First-principles data

We ran DFT-LDA on AlYO₃ (space group #148) and found that its elastic stiffness coefficient c13 is 113.4 GPa, its elastic stiffness coefficient c33 is 288.3 GPa, its elastic stiffness coefficient c44 is 82.35 GPa, its Hill-averaged Poisson ratio is 0.329, its speed of sound (longitudinal, polycrystalline) is 7.595 km/s and its transverse sound velocity v_t of the polycrystalline aggregate is 3.832 km/s. In experiments on AlYO3 (Pnma), the longitudinal speed of sound is 8.127 km/s (isotropic value from measured K). In experiments on AlYO3 (perovskite structure, Pnma), the transverse speed of sound is 4.57 km/s (polycrystal).
We ran WC on CoHfSi (space group #216) and found that its net magnetization is 0.11 μ_B/atom.
We ran DFT-LDA on Pd₃Pt₃Fe₂ (space group #99) (-2.25% isotropic strain within the (001) plane) and found that its theoretical band gap is 0.00 eV.
When ZrHf₃O₈ (space group #1) (+0.5% isotropic strain within the (001) plane) is calculated with MACE-MPA-0 (machine-learned potential), the energy difference ΔE with respect to the unstrained lattice is 0.789 meV/atom and the half-trace of the in-plane stress tensor (compression negative) is 2.219 GPa.
We ran DFT (PBE) on MoReP2 (space group P-3m1) and found that its heat of formation is -0.34 eV/atom.
We ran DFT (PBEsol) on GaAlO₃ (space group #148) (+3% biaxial strain parallel to (0001), zero out-of-plane strain) and found that its average distance from each atom to its closest neighbor is 1.929 angstrom, its shortest Al–neighbor distance in the first coordination shell is 1.922 angstrom and its maximum distance from Al to its first-shell neighbors is 1.995 angstrom.
When GeHf₅N₈ (space group #6) is calculated with MACE-MPA-0 (machine-learned potential), the minimum optical phonon frequency ω_min at the Γ point (imaginary modes negative) is 74.43 cm^-1.
We ran r2SCAN meta-GGA on InSc₅N₆ (space group #10) (-2% strain applied along the [010] axis) (remark: without LO-TO splitting) and found that its highest optical phonon frequency at Γ is 663 cm^-1.
When Sr₂H₂ClBr (space group #99) (+2.25% shear deformation between [110] and [001]) is calculated with r2SCAN meta-GGA, the theoretical minimum direct band gap is 4.374 eV.
We ran LAK on SiGe₅N₈ (space group #6) and found that its theoretical minimum direct band gap is 3.373 eV.
We ran DFT (PBEsol) on Sn₃SiO₈ (space group #148) and found that its elastic stiffness coefficient c13 is 117.5 GPa, its elastic stiffness coefficient c33 is 452.0 GPa, its elastic stiffness coefficient c44 is 97.71 GPa, its Hill-averaged Poisson ratio is 0.286, its speed of sound (longitudinal, polycrystalline) is 7.459 km/s and its transverse sound velocity v_t of the polycrystalline aggregate is 4.084 km/s.
We ran Stillinger-Weber (force field) on ZnS (space group P3m1) (-3.6% biaxial strain in the (0001) plane) and found that its energy difference ΔE with respect to the unstrained lattice is 27.52 meV/atom and its half-trace of the in-plane stress tensor (compression negative) is -7.921 GPa.
We ran PET-OMat-S (machine-learned potential) on MoW₂TaP₄ (space group #38) and found that its minimum optical phonon frequency ω_min at the Γ point (imaginary modes negative) is 97.73 cm^-1.
We ran PBE+U on NiLi₂Na₃O₄ (space group #31) and found that its net magnetization is 0.00 μ_B/atom.
When a 2D slab of SnS₂ (under an in-plane biaxial strain of +4.5%) is calculated with r2SCAN meta-GGA, the ionization potential (IP) is 7.27 eV.
When Zn₆AuNi₅ (space group #47) is calculated with DFT (PBE), the average volume per atom is 12.8 Å3/atom.
When clinopyroxene MgGeO3 (space group C2/c) (at 4.5 GPa) is calculated with DFT (PBE), the maximum distance from Mg to its first-shell neighbors is 2.168 angstrom and the (V − V_0)/V_0 is -3.673 %.
When Hf2RuVO8 (space group Cmm2) is calculated with SCAN (remark: doubtful: the average over energy may be far from the value at the Fermi level itself, and can even change the other way), the DOS within ~0.4 eV of E_F is 0.286 states/eV per atom and the spin polarization near the Fermi level is -94.62 %.
When WMoN2 (space group P3m1) is calculated with MACE-MPA-0 (machine-learned potential) (remark: without LO-TO splitting), the highest optical phonon frequency at Γ is 539 cm^-1.
We ran PBE+D3(BJ) on Ga₄PN₂Sb (space group #121) and found that its heat of formation is -0.04 eV/atom.
We ran DFT (PBEsol) on TlPd₅As (space group #123) (-2% strain applied along the [100] axis) and found that its theoretical band gap is 0.00 eV.
When YLuTa2O8 (space group C2) (-2.4% biaxial strain in the (001) plane) is calculated with mBJ, the electron effective mass is 2.04 m_e.
We ran DFT-LDA on SnSi₁₃ (space group #146) and found that its electron effective mass is 0.25 m_e.
We ran DFT (PBE) on A15 GaMo₃ (-0.75% strain applied along the [001] axis) and found that its average volume per atom is 15.2 Å3/atom. As measured, unstrained GaMo3 (Pm-3n) has a volume of 15.11 Å³/atom (300 K, diffraction).